HfTa8AlC6 [P-6m2]; GGA-PBEsol; DOS near EF (about ±0.4 eV): 0.404 states/eV per atom
SnReO5 [I4mm], at 1.5 GPa; GGA-PBE; lattice parameter a: 5.457 Å; unit cell dimension c: 8.314 Å; crystal density: 5.163 g/cm3; average nearest-neighbor distance: 1.857 Å; ⟨d⟩ from the Re site to its 5 NNs: 1.831 Å
monoclinic S1 Te1 W1 [Pm], -1% biaxial strain in the (001) plane; rev-vdW-DF2; strain energy: 2.959 meV atom⁻¹; mean biaxial stress (tension positive): -2.114 GPa
cubic dirubidium telluride; GGA-PBE; crystal density: 3.112 g/cm3; average nearest-neighbor distance: 3.726 Å; lattice parameter a: 8.605 Å; ⟨d⟩ from the Rb site to its 4 NNs: 3.726 Å; vs expt.: a = 8.49 Å (powder); Rb2Te (phase not stated): density 3.62 g/cm³ (pycnometric)
rock-salt AgBr [Fm-3m], at 1 GPa; r²SCAN; volume: 23.7 Å³/atom; vs expt.: AgBr (Fm-3m) at ambient pressure: volume 24.07 Å³/atom (diffraction)
GeZrO3 [Amm2]; GGA-PBEsol; calculated band-gap energy: 2.40 eV
anti-Ruddlesden-Popper Sr4Sb2O [I4/mmm]; GGA-PBEsol; effective mass of electrons: 0.20 m0
BiNbO4 [I-4m2]; SevenNet-l3i5 (machine-learned potential) (remark: without LO-TO splitting); highest Γ-point phonon frequency: 625 cm^-1; vs expt.: BiNbO4 (Pnna): highest zone-centre phonon 894 cm⁻¹ (powder, Raman scattering at room temperature)
Mo1 Re1 S3 Se1, sheet, +1% biaxial strain in its plane; r²SCAN (remark: doubtful); workfunction: 4.29 eV
rhombohedral Al1 Ga2 O6 Sc1 [R3]; GGA-PBE; volume: 10.2 Å³/atom
rhombohedral B2 Ge1 O6 Pb1 [R-3], -1% biaxial strain in the (0001) plane; HSE06@PBE; calculated band-gap energy: 5.14 eV
MoPtSe2Te2 [P3m1]; DFT-LDA (remark: doubtful); DOS near EF (about ±0.2 eV): 0.345 states/eV per atom
cubic manganese disulphide [Pa-3]; revPBE; magnetization M: 0.34 μ_B/atom
rhombohedral Hg1 Pb1 Se1 Te1 [R3m]; PBE+D3(BJ) (remark: doubtful: the gap is so narrow that the bands may be inverted); effective mass of electrons: 0.06 m0
triclinic cupric tungstate [P-1], -1% uniaxial strain along [010]; GGA-PBE; volume: 11.8 Å³/atom; vs expt.: unstrained CuWO4 (P-1): volume 11.02 Å³/atom (diffraction)
cubic zinc monoxide [F-43m]; PBE+U; calculated band-gap energy: 1.16 eV; vs expt.: band gap 3.27 eV (zinc blende)
trigonal Ge1 S1 Se1 [P3m1]; PBE+D3(BJ); volume: 20.7 Å³/atom
trigonal C1 Hf2 N1 Ti4 [P-3m1], on the lattice of Ti4V2CN; DFT-LDA; DOS near EF (about ±0.2 eV): 0.709 states/eV per atom
tetragonal O6 Pb2 Sn1 Ti1 [P4/mmm]; CHGNet 0.3.0 (machine-learned potential); volume: 13.4 Å³/atom
V2ZrSnH2 [Pmm2]; GGA-PBE; DOS near EF (about ±0.2 eV): 0.588 states/eV per atom
tetragonal Al1 Co1 Nb1 Ru1 [P4mm], +1% uniaxial strain along [001]; GGA-PBEsol; lowest optical-branch frequency at the BZ center (negative for an imaginary mode): 161.6 cm^-1
face-centered cubic titanium; r²SCAN; elastic stiffness constant C44: 66.08 GPa; Hill-averaged Poisson ratio: 0.343; longitudinal sound velocity vl (polycrystalline): 5.975 km s⁻¹; S-wave velocity of the polycrystalline material: 2.919 km s⁻¹; Debye characteristic temperature from elastic data: 376.9 K; vs expt.: Ti (P63/mmc): Poisson's ratio 0.321 (293 K), longitudinal speed of sound 6100 m/s (298 K); Ti (hcp, P63/mmc): transverse speed of sound 3.039 km/s (polycrystal, textured rolled and annealed plate), Debye temperature 425 K (calorimetric, low-temperature limit, critically evaluated)
tetragonal Au1 Ni1 Pd1 Zn1 [P4222]; GGA-PBE (remark: doubtful: it includes the strain energy of another functional's geometry); ΔE relative to the F-43m configuration: 7.929 meV atom⁻¹
orthorhombic Nb1 Sc1 Si2 [Pmc21]; r2SCAN+SOC (remark: doubtful: it includes the strain energy of another functional's geometry); formation enthalpy: -0.77 eV/atom
alpha-calcium difluoride, +4.5% shear strain between [001] and [110]; r²SCAN; strain energy: 3.008 meV atom⁻¹; τ_shear: 1.591 GPa
Y2ZnO4 [R3m], -4.5% biaxial strain in the (11-20) plane; GW (G0W0 from PBE); calculated Eg (direct): 3.776 eV
orthorhombic ordered Mg0.75Zn0.25O [Cmmm]; PW91 (remark: doubtful: it includes the strain energy of another functional's geometry); formation enthalpy: -2.46 eV/atom
monoclinic ordered GeS0.25Se0.625Te0.125 [Pm], -2% uniaxial strain along [100]; rev-vdW-DF2; hole conductivity effective mass (directional harmonic mean): 0.493 m0; strain energy: 0.646 meV atom⁻¹; uniaxial tensile stress (negative in compression): -0.396 GPa
cubic Al1 La1 O6 Pb1 Sn1 [F-43m]; GGA-PBE; calculated Eg (direct): 3.227 eV
platinum(IV) selenide, sheet, on the lattice of PtS2; GGA-PBEsol; lowest optical-branch frequency at the BZ center (negative for an imaginary mode): 179.1 cm^-1
SbFeO3 [R3c]; r2SCAN+rVV10 (remark: not the ground state); magnetization M: 1.00 μ_B/atom
MgS [F-43m], +0.75% uniaxial strain along [111]; SevenNet-0+D3(BJ) (machine-learned potential); volume: 22.3 Å³/atom; vs expt.: unstrained MgS (Fm-3m): volume 17.61 Å³/atom (diffraction)